Interstitial He in Rh17S15 in Pm-3m was studied in r²SCAN, where its binding energy of one added He atom equals -1.59 eV, its volume that one added He atom takes up equals 6.3 Å³ and its change of the cell's net moment with one He atom added equals 0.00 μB.
Nb3W(PO4)6 in R3 was studied in r²SCAN (remark: with most of the surface rearranged), where its elongation of the equilibrium shape equals 1, its flatness of the equilibrium shape equals 1.236, its share of the equilibrium shape on its main form of face equals 54 %, its mean surface energy of the equilibrium shape equals 0.81 J/m², its formation energy of a 5 nm particle equals -2.411 eV per atom and its sphericity of the equilibrium shape equals 0.91.
HfSb2 (20-1) in C2/m (slab: large) was studied in r²SCAN, where its adsorption energy of F by r2SCAN equals -1.646 eV.
Within HSE, BaHfSi3O9 in P-6c2 is found to have a calculated band gap of 6.48 eV.
Within G0W0 from r2SCAN, before the exciton, KGe3AsP2 in Pmc2_1 is found to have a calculated band gap by G0W0, before the exciton of 1.88 eV.
Li16Tl15CuZn16S32 in P1 was studied in r2SCANh, where its volume equals 21.0 Å³/atom.
Within r2SCAN+rVV10, La6NbO12 in R-3 is found to have a largest atomic moment of 0.15 μB, a magnetisation of 0.04 T, a size of the spin polarisation at Fermi level of 100 % and a lead of parallel spins over the best other order of 11 meV per magnetic atom.
Within r²SCAN, Cd15CrSi16N32 in P1 is found to have an energy of formation of -0.73 eV/atom.
Within HSE, CsAlTe3 in P2_1/c is found to have a calculated band gap of 2.14 eV.
In7AlSb8 in F-43m was studied in r²SCAN, where its volume equals 34.4 Å³/atom.
Within r²SCAN, Sc8Ti9InB36 in R-3m is found to have a net moment of 0.00 μB/atom.
KSnAs in P63mc was studied in r2SCAN+rVV10, where its binding energy of a hydrogen-like donor equals 13.0 meV, its orbital radius of a hydrogen-like donor equals 50.1 Å and its static permittivity that screens a point charge equals 11.0.
Within an optimally tuned hybrid (PBE-based), alpha-Rh2O3 is found to have a tuned share of exact exchange at short range of 10.6 % and a spread of the Wannier function that it's tuned on of 3.63 Å².
PrPdCd (11-20) in P-62m was studied in r²SCAN, where its surface energy equals 1.07 J/m2.
Within r²SCAN, Tl4Au6Se5 in P31m is found to have a calculated band gap of 1.23 eV.
Within r²SCAN, a nitrogen interstitial defect (N_i) in MgSi in P2_1/m is found to have a binding energy of one added N atom of 1.33 eV, a volume that one added N atom takes up of 7.3 Å³ and a change of the cell's net moment with one N atom added of 0.00 μB.
Ca2Cl3F (211) in Ibam was studied in r2SCAN+rVV10, where its semilocal ionisation energy equals 7.26 eV and its semilocal electron affinity equals 1.83 eV.
Within RPBE, C49 HfSi2 (compare: mixture) is found to have a volume in RPBE of 16.71 Å³ per atom and a formation energy in RPBE of -0.522 eV per atom. As measured, HfSi2 (Cmcm) has a volume of 16.23 Å³/atom (diffraction).
Within HSE, CaY2Te4 in C2/m is found to have a calculated least direct gap of 1.86 eV and a calculated band gap with spin-orbit coupling of 1.22 eV.
The (110) surface of Mn3Ni20P6 in Fm-3m (slab: large) was studied in RPBE, where its adsorption energy of O by RPBE equals -0.59 eV.
The (221) surface of Mg4TeSe3 in P-43m was studied in r2SCAN+rVV10, where its surface energy equals 0.71 J/m2.
LiUNbO6 in P2_1/c was studied in r²SCAN, where its density equals 5.89 g/cm³, its energy above competing phases equals -12 meV/atom and its cohesive energy equals 6.40 eV/atom.
Within r²SCAN, Ti4Zn3Ga in Pmmm is found to have a shear modulus of 68 GPa and a Young's modulus of 172 GPa.
Within GGA-PBEsol, HfTa2C3 in P-3m1 is found to have a bulk modulus of 312 GPa.
Within RPBE, Hf2Cu2In (101) in P4_2/mnm is found to have an adsorption energy of N by RPBE of -1.92 eV.
Within r²SCAN, Hf2NbAl in Cmcm is found to have a shear modulus of 52 GPa and a Young's modulus of 137 GPa.
Within r²SCAN, Zr3SnN2 in P6_3/mmc is found to have an energy of formation of -1.46 eV/atom.
Within r²SCAN, Na2Ca2(CO3)3 in Amm2 is found to have a depth of the self-trapped hole's level of 2.49 eV and a hole self-trapping energy of 0.975 eV.
BaCuSe2 in P2_1/c was studied in r2SCAN+rVV10, where its net moment equals 0.00 μB/atom.
PbGeS2 in P2_1/c was studied in r²SCAN, where its energy of formation equals -0.47 eV/atom.
Within r2SCANh, Lu8Bi7O28(AsO4) in C2 is found to have a volume of 12.4 Å³/atom.
The (112) surface of HfNbGe in I4/mmm was studied in r²SCAN, where its surface energy equals 1.95 J/m2.